Computed values

orthorhombic Cu2GeSe3, -0.5% isotropic strain within the (010) plane by r2SCAN => lowest ω_opt(Γ) (< 0 if imaginary) 52.11 1/cm
RbLi5Bi2 (space group P3m1) by B1WC => calculated bandgap 0.51 eV
NaCsTe (space group P-6m2) by SCAN => calculated bandgap 2.09 eV
Hf3NbCN3 (space group Pm-3m) by HSE06 => calculated bandgap 0.00 eV
PdPtS4 (space group P21/c) by r2SCAN+rVV10 (remark: without LO-TO splitting) => highest-frequency Γ mode without LO–TO splitting 466 1/cm
Sn2Rh (space group Fm-3m) by PBEsol => elastic modulus C44 32.07 GPa, intraband plasma frequency ω_p (isotropic average) 6.098 eV, direction-averaged ρλ 11.96 10⁻¹⁶ Ω m², ν_VRH 0.364, longitudinal wave velocity of the polycrystalline aggregate 4.229 km s⁻¹, shear sound speed (polycrystalline) 1.954 km s⁻¹
Sr3GeO (space group Pm-3m), in the Ca3GeO lattice by rev-vdW-DF2 => N(E) within ~0.2 eV of E_F 0.039 states/eV per atom
AuAg2Pd6Mg3 (space group C2/m) by r2SCAN+D3(BJ) => cell volume per atom 15.5 A^3/atom
Au2Cs2Se3S (space group Amm2) by HSE06 => calculated E_g^dir 2.176 eV, harmonic mean of the directional hole effective masses 1.103 m₀
CdPb4STe4 (space group R3m) by r2SCAN (remark: without LO-TO splitting) => highest-frequency Γ mode without LO–TO splitting 189 1/cm
Co2ZrBSi (space group I4mm) by SevenNet-l3i5 (machine-learned potential) => elastic modulus C44 80.97 GPa, ν_VRH 0.333, longitudinal wave velocity of the polycrystalline aggregate 6.780 km s⁻¹, shear sound speed (polycrystalline) 3.394 km s⁻¹, θ_D^el 497.1 K
Bi2In2Se5 (space group P-3m1), -3% isotropic strain within the (0001) plane by LDA => E_strain 12.55 meV/atom, avg. in-plane stress (+ = tension) -2.544 GPa
Ba3NiO4 (space group R-3c), -1.2% uniaxial strain along [11-20] by MACE-MPA-0+D3(BJ) (machine-learned potential) (remark: without LO-TO splitting) => highest-frequency Γ mode without LO–TO splitting 482 1/cm
Zn2HgMgSe4 (space group I-42m) by PET-OMat-S+D3(BJ) (machine-learned potential) => lowest ω_opt(Γ) (< 0 if imaginary) 38.85 1/cm, κ_l,avg (300 K) 2.530 W/m·K, κ_lat ⊥ c at 300 K 2.801 W/m·K, lattice thermal conductivity parallel to c (300 K) 1.989 W/m·K, isotopically pure lattice thermal conductivity κ_pure at 300 K, averaged over x, y and z 2.568 W/m·K
TiIr2 (space group Cmmm) by HSE06 (remark: without LO-TO splitting) => highest-frequency Γ mode without LO–TO splitting 322 1/cm
Si3Al5 (space group Cmmm), in the Ga3Al5 lattice by HSE06 (remark: doubtful: it relaxed to a cell whose proportions differ from the given one's by over 8%) => N(E) within ~0.2 eV of E_F 0.390 states/eV per atom
Ba2SrNSb (space group P4/mmm) by HSE06 => cell volume per atom 31.6 A^3/atom
TiZrN2 (space group C2/m) by r2SCAN => lattice constant a 4.443 angstrom, cell parameter along the b axis 4.441 angstrom, unit-cell edge length c 4.429 angstrom, mass per unit volume 6.351 g cm⁻³, average nearest-neighbor distance ⟨d_NN⟩ 2.214 angstrom, average distance between Ti and its 6 nearest neighbours 2.219 angstrom
Co2Ru3Mo (space group P-6m2) by r2SCAN => cell volume per atom 13.1 A^3/atom
Co2NbZr2 (space group Immm), +3.6% isotropic strain within the (001) plane by r2SCAN => cell volume per atom 17.5 A^3/atom
MoTaS3Te (space group P3m1), -1% isotropic strain within the (0001) plane by OFR2 (remark: doubtful: the run may have ended in a false, metastable or unconverged electronic or spin state) => N(E) within ~0.2 eV of E_F 0.811 states/eV per atom, maximum site-projected spin moment 0.008 Bohr magnetons
Ba3Ti2SnO9 (space group P-3m1) by rigid-ion Morse (force field) => G_VRH 88.29 GPa, modulus of elasticity (Hill average) 223.6 GPa, elastic modulus C11 296.5 GPa, elastic modulus C12 101.2 GPa, elastic modulus C13 80.76 GPa, elastic modulus C33 317.8 GPa
ZnTe (space group F-43m), +1.2% uniaxial strain along [001] by revTPSS => cell volume per atom 28.1 A^3/atom; vs measured: unstrained ZnTe (F-43m): volume 28.08 Å³/atom (diffraction)
Hg3La2Sr (space group P4/mmm) by PBEsol (remark: without LO-TO splitting) => highest-frequency Γ mode without LO–TO splitting 107 1/cm